Calculated properties

Compound, Space group, Case, Theory, Remark, Result, measured
HgPbCl₆, "R3̄, no. 148", -, DFT-HSE06, -, computed band gap 1.6 eV, -
Ta₂MoIr, "P4/mmm, no. 123", cell parameters taken from Ta₂MoCo, DFT-r2SCAN, -, density of states within about 0.2 eV of the Fermi level 0.560 states/eV per atom; mean Fermi velocity 5.209 10⁵ m/s, -
ZrPt5As, P4/mmm, -, PET-OMat-S (machine-learned potential), -, bulk modulus 180 GPa, -
Si₃Ge₂Sn, "I4̄m2, no. 119", -1.2% uniaxial strain parallel to [001], PBEsol on HSE06 bands + SOC, -, "hole mobility at 300 K (mean over directions) 3610 cm²/(V s); hole mobility at 300 K (along the stress) 3316 cm²/(V s); hole mobility at 300 K (across the stress, on average) 3757 cm²/(V s)", -
Zr3V3N4, R32, -, SG4, -, formation energy -1.2 eV/atom, -
Ruddlesden–Popper Cs₃Cd₂Cl₇, -, -, SevenNet-0 (machine-learned potential), -, shear modulus (Hill average) 8.76 GPa; Young's modulus (Hill average) 23.29 GPa; elastic constant C11 37.45 GPa; elastic constant C12 13.81 GPa; elastic constant C13 15.69 GPa; elastic constant C33 39.00 GPa, -
Ti3InZn2, P4/mmm, -, DFT-PBEsol, -, bulk modulus 118 GPa, -
ordered BaZnSi₀.₅Sn₀.₅, "P6̄m2, no. 187", -, mBEEF, -, volume 30 Å³/atom, -
ZrRh₂Zn, "Fm3̄m, no. 225", -, DFT-r2SCAN, -, density 9.816 g/cm³; mean distance to the nearest neighbour 2.710 Å; lattice constant a 6.259 Å; mean distance from the Zr site to its 8 nearest neighbours 2.710 Å, -
TiPtS₂Se₂, "P3̄m1, no. 164", under 6 GPa pressure, GFN1-xTB (tight binding), doubtful: it relaxed to a cell whose proportions differ from the given one's by over 8%, lowest optical phonon at the zone centre (negative if imaginary) 45.40 cm⁻¹, -
Ge5Si3, Pm, -, DFT-r2SCAN, without LO-TO splitting, highest zone-center phonon frequency 411 cm-1, -
MgZnCd₅O₇, "Cm, no. 8", -, DFT-r2SCAN, -, mean distance from Zn to its 4 nearest neighbours 1.986 Å; mean distance from Cd to its 4 nearest neighbours 2.194 Å, -
HfO₂ (hafnium dioxide), "P4₂/nmc, no. 137", biaxially strained by -2.4% in the (001) plane, BEEF-vdW, -, volume 11 Å³/atom, unstrained HfO2 (P21/c): volume = 11.53 Å³/atom (diffraction)
ScCoRhSi2, I-4m2, -, DFT-r2SCAN, -, lowest optical phonon at the zone centre (negative if imaginary) 165.6 cm⁻¹, -
ordered Mg₀.₅Zn₀.₅O, "P3m1, no. 156", +3% uniaxial strain parallel to [0001], DFT-r2SCAN, -, volume 12 Å³/atom, -
NaFeO₆Cl, "P312, no. 149", -, LDA+U, -, volume 10 Å³/atom, -
MgZn₂SSe₂, "I4̄m2, no. 119", biaxially strained by +2% in the (100) plane, DFT-PBEsol, -, volume 23 Å³/atom, -
Sn₂GeSi₉, "P3m1, no. 156", "+2.4% uniaxial deformation along [0001], cell otherwise fixed", GFN1-xTB (tight binding), -, "energy relative to the unstrained cell 6.375 meV/atom; uniaxial stress, positive in tension 3.419 GPa", -
Hf2RuN3, Immm, -, DFT-PBEsol, -, formation energy -1.1 eV/atom, -
ScCo2Sn, Fm-3m, "+3% biaxial strain in the (001) plane, other dimensions held", DFT-HSE06, -, density of states within about 0.2 eV of the Fermi level 0.421 states/eV per atom; spin polarisation near the Fermi level -53.61 %; largest spin moment on one atom 1.877 μB, "unstrained ScCo2Sn (Fm-3m): ordered moment = 0.55 μB (for Co, magnetization at 5 K)"
Ba3SrNb2O9, P-3m1, -, DFT-r2SCAN, -, volume 16 Å³/atom, Ba3SrNb2O9 (P63/mmc): volume = 16.33 Å³/atom (diffraction)
KSrRhF₆, "P312, no. 149", biaxially strained by +0.5% in the (112̄0) plane, DFT (LDA), -, "energy relative to the unstrained cell 0.152 meV/atom; mean in-plane stress, positive in tension 0.302 GPa", -
Mo₂PtCo, "Pmm2, no. 25", -, DFT-HSE06, -, volume 14 Å³/atom, -
MgNbCu₄, "F4̄3m, no. 216", -, r2SCAN-L, -, formation energy 0.1 eV/atom, -